First-principles data

| Formula | Space group | experiment | Functional | Atomic volume [A^3/atom] |
|---|---|---|---|---|
| MnCl2 | P-1, No. 2 | - | PBE | 23 |
| BaAg4Te3 | Cmcm, No. 63 | - | r2SCAN+rVV10 | 28 |
| RbKTe3 | Pmmn, No. 59 | - | r2SCAN | 39 |
| CeScPaO6 | Imm2, No. 44 | - | r2SCAN+U | 12 |
| CsAuC2 | P42/mmc, No. 131 | - | HSE06 | 31 |
| Pd2VGa | I4/mmm | - | r2SCAN | 15 |
| 1T-PtSe2 | - | volume = 20.18 Å³/atom (diffraction) | PBEsol | 20 |
| U3ZrN4Se2 | P-3m1, No. 164 | - | r2SCAN | 17 |
| double perovskite NiMnSc2O6 | - | - | r2SCAN+U | 10 |
| LiAlSiS4 | I-4, No. 82 | - | HSEsol | 21 |
| NaLa2Ni2N3 | I4/mmm, No. 139 | - | PBE | 17 |
| KCuO | I4/mmm, No. 139 | volume = 19.82 Å³/atom (diffraction) | HSE06 | 20 |
| Li2Mn4Au3 | Aem2, No. 39 | - | r2SCAN | 16 |
| LuHS2 | Cmc21, No. 36 | - | r2SCAN+rVV10 | 22 |
| LiEuTe | Pnma, No. 62 | - | PBE | 26 |
| Ba2Co2O5 | Ama2, No. 40 | - | r2SCAN+U | 15 |
| thiospinel ZnCr2S4 | - | volume = 17.72 Å³/atom (diffraction) | PBE | 18 |
| Li2EuSiS4 | I-42m, No. 121 | - | r2SCAN | 20 |
| GdMn2GeSi | I4mm | - | r2SCAN | 18 |
| MnO2 | Pbca, No. 61 | MnO2 (P42/mnm): volume = 9.25 Å³/atom (diffraction) | r2SCAN+U | 10 |
| Li3BO3 | Pnma | Li3BO3 (P21/c): volume = 8.74 Å³/atom (diffraction) | r2SCAN+rVV10 | 9 |
| HfTa2Ge | I41/amd, No. 141 | - | PBE | 19 |
| SrFeO2Cl | Cmcm, No. 63 | - | r2SCAN+U | 16 |
| Ta2Co2In | P4/mbm, No. 127 | - | r2SCAN | 15 |